{"formula": "orthorhombic Co2 Nb1 Ru2 Ti1", "sg": "No. 44", "case": "ε_biax = +2.25% in the (010) plane", "xc": "MACE-MPA-0 (machine-learned potential)", "volume [Å^3/atom]": 14.4}
{"formula": "rhombohedral C3 Ga2 V5", "sg": "No. 166", "xc": "DFT (PBEsol)", "volume [Å^3/atom]": 11.0}
{"formula": "tetragonal Ir2 Si2 Sr1", "sg": "No. 139", "case": "uniaxial strain ε = +3% along [100]", "xc": "DFT (PBEsol)", "volume [Å^3/atom]": 17.7}
{"formula": "tetragonal Ag1 In2 Na1 Te4", "sg": "No. 121", "xc": "DFT (PBEsol)", "volume [Å^3/atom]": 35.1}
{"formula": "monoclinic N5 Sn2 Ti3", "sg": "No. 12", "case": "ε_biax = -1% in the (010) plane", "xc": "DFT (PBEsol)", "volume [Å^3/atom]": 11.7}
{"formula": "hexagonal Pb1 Pt2 Si2", "sg": "No. 194", "xc": "r²SCAN+SOC", "volume [Å^3/atom]": 18.5}
{"formula": "monoclinic As2 Bi1 In1 Se2 Te4", "sg": "No. 6", "case": "ε_biax = +1.5% in the (001) plane", "xc": "rev-vdW-DF2", "volume [Å^3/atom]": 29.3}
{"formula": "monoclinic Mn1 Ni4 Pt2", "sg": "No. 12", "xc": "DFT (r2SCAN)", "volume [Å^3/atom]": 12.6}
{"formula": "SrMnAs", "sg": "P4/nmm", "case": "at 4.5 GPa", "xc": "HSEsol", "remark": "doubtful: it relaxed to a cell whose proportions differ from the given one's by over 8%", "volume [Å^3/atom]": 21.6}
{"formula": "monoclinic Cl4 Cu4 I2 K1 Rb1", "sg": "No. 6", "xc": "DFT (r2SCAN)", "volume [Å^3/atom]": 26.3}
{"formula": "tetragonal Sb1 Ta8", "sg": "No. 139", "xc": "DFT (PBEsol)", "volume [Å^3/atom]": 18.0}
{"formula": "cubic Cr6 In1 Si1", "sg": "No. 200", "case": "ε_biax = +1% in the (001) plane", "xc": "DFT (r2SCAN)", "volume [Å^3/atom]": 12.7}
{"formula": "MnNi15", "sg": "Pm-3m", "xc": "DFT (PBEsol)", "volume [Å^3/atom]": 10.5}
{"formula": "monoclinic Rb4 S1 Se4 Te1", "sg": "No. 8", "xc": "hybrid DFT (HSE06)", "volume [Å^3/atom]": 35.9}
{"formula": "rhombohedral Lu1 O1 Si1", "sg": "No. 166", "xc": "MS1", "volume [Å^3/atom]": 16.3}
{"formula": "triclinic Cu3 Na3 P2 S6 Se2", "sg": "No. 1", "xc": "MACE-MPA-0 (machine-learned potential)", "volume [Å^3/atom]": 21.6}
{"formula": "hexagonal Au1 Ga1 Ti1", "sg": "No. 187", "xc": "DFT (PBEsol)", "volume [Å^3/atom]": 16.0}
{"formula": "LaNi2Ge2", "sg": "I4/mmm", "xc": "rVV10", "volume [Å^3/atom]": 18.0}
{"formula": "C10H8Br2Fe", "sg": "P21", "case": "at 2 GPa", "xc": "HSE06+D3(BJ)", "volume [Å^3/atom]": 10.1, "experimental value": "C10H8Br2Fe (P21) at ambient pressure: volume 11.53 Å³/atom (100 K, diffraction)"}
{"formula": "rhombohedral As1 S4 Sb2", "sg": "No. 166", "xc": "rVV10", "volume [Å^3/atom]": 23.9}
{"formula": "Heusler ZrCo2Al", "xc": "DFT (r2SCAN)", "volume [Å^3/atom]": 13.8}
{"formula": "cubic Cl6 Cs2 K1 Mo1", "sg": "No. 225", "xc": "DFT (r2SCAN)", "volume [Å^3/atom]": 31.8}
{"formula": "monoclinic Hg1 Mg2 S1 Se3 Zn1", "sg": "No. 8", "case": "pressurized to 1.5 GPa", "xc": "DFT (r2SCAN)", "volume [Å^3/atom]": 24.5}
{"formula": "monoclinic Al2 Cu2 Ge1 O6", "sg": "No. 12", "xc": "SevenNet-l3i5 (machine-learned potential)", "volume [Å^3/atom]": 11.4}
{"formula": "orthorhombic Ag2 Cu1 Pt1 Sn2", "sg": "No. 71", "xc": "DFT (PBEsol)", "volume [Å^3/atom]": 18.3}
{"formula": "rhombohedral Cr1 N5 Ti3 V1", "sg": "No. 160", "xc": "DFT (r2SCAN)", "remark": "doubtful", "volume [Å^3/atom]": 9.3}
{"formula": "Ti2FeCu", "sg": "P4/mmm", "xc": "DFT (PBEsol)", "volume [Å^3/atom]": 13.2}
{"formula": "full-Heusler MnCo2Ge", "xc": "BLYP", "volume [Å^3/atom]": 12.3}
{"formula": "CoRuAs", "sg": "F-43m", "xc": "PET-OMat-S (machine-learned potential)", "volume [Å^3/atom]": 14.5}
{"formula": "orthorhombic Ir1 Nb5", "sg": "No. 65", "case": "pressurized to 4 GPa", "xc": "MACE-MPA-0 (machine-learned potential)", "volume [Å^3/atom]": 17.1}
{"formula": "hexagonal silver copper selenide", "sg": "No. 194", "xc": "DFT (PBEsol)", "volume [Å^3/atom]": 17.0, "experimental value": "AgCuSe (Pmmn): volume 17.57 Å³/atom (diffraction)"}
{"formula": "orthorhombic Ga1 Ge2 Ru8", "sg": "No. 71", "xc": "DFT (PBEsol)", "volume [Å^3/atom]": 13.8}